Computed values

1. CuCrTeO6 in P4_2nm: r2SCAN+U crystallographic density D_x 6.06 g cm⁻³, E_compound − E_competing phases 5 meV per atom, electronic density of states at the Fermi level N(E_F) 0.22 per eV per atom
2. thallium hafnium oxide (Tl2HfO3) in P2_1/m: r2SCAN formation energy from the elements -2.2 eV atom⁻¹
3. Li2CoSnO4 in P2/m: r2SCAN+U maximum local moment m_max 2.61 Bohr magnetons, saturation magnetic polarisation J_s 0.00 T, energy by which FM order is favored over the best competing order -3 meV per magnetic atom
4. RuNb15N16 in Fmm2: r2SCAN (remark: the magnetic order is undecided) maximum local moment m_max 1.60 Bohr magnetons, saturation magnetic polarisation J_s 0.00 T, magnitude of the spin polarization at the Fermi level 0.00 %, energy by which FM order is favored over the best competing order -1 meV per magnetic atom
5. terbium titanium silicide (TbTiSi) in P4/nmm: PBEsol V/N 20 A^3/atom [observed: volume = 20.44 Å³/atom (diffraction)]
6. cesium samarium cadmium selenide (CsSmCdSe3) in Cmcm, (010)-oriented surface: HSE06, as a correction to r2SCAN+rVV10 (remark: 4f levels left out) ionisation potential at the HSE06 level 3.72 eV, depth of the HSE06 conduction band minimum below the vacuum level 0.68 eV
7. BaPbGeO4 in P2_12_12_1: HSE06 calculated lowest direct bandgap 4.84 eV, calculated fundamental gap including spin–orbit effects 4.46 eV, crystallographic density D_x 6.47 g cm⁻³, E_compound − E_competing phases 11 meV per atom
8. Zr3C in R-3m, dilute Au solute: r2SCAN solution energy of Au -1.23 eV, solution energy of Au at the solubility limit 0.33 eV, ΔV per Au atom -7.2 Å3
9. La4O4S3 in Amm2: G0W0 with spin-orbit coupling calculated energy band gap 3.9 eV
10. Mg2CdTeSe2 in P3m1: r2SCAN+rVV10 total magnetic moment per atom 0.0 μ_B/atom
11. chalcopyrite-type zinc silicon phosphide(110) slab: r2SCAN (remark: on (110), nearest to P and Si) E_a(H2* dissociation, r2SCAN) 0.68 eV, activation barrier E_a for dissociative adsorption of H2(g) calculated with the r2SCAN functional 0.628 eV, r²SCAN transition state energy for dissociative chemisorption of H2 0.63 eV
12. titanium oxide (Ti8O9) in C2/m, (110)-oriented surface: r2SCAN surface energy 1.1 J/m²
13. lithium aluminum selenide (LiAlSe2) in Pna2_1: evGW0 calculated energy band gap 5.2 eV [observed: band gap = 3.6 eV (powder, optical band gap)]
14. BaLaGaO4 in P212121: r2SCAN V/N 15 A^3/atom [observed: volume = 15.42 Å³/atom (diffraction)]
15. intermetallic ZrNi2Rh(111) slab in P4/mmm: RPA, on RPBE's structures H adsorption energy (RPA) -0.82 eV
16. strontium copper arsenide (Sr7Cu44As23) in Fm-3m: r2SCAN V/N 16 A^3/atom [observed: volume = 15.87 Å³/atom (295 K, diffraction)]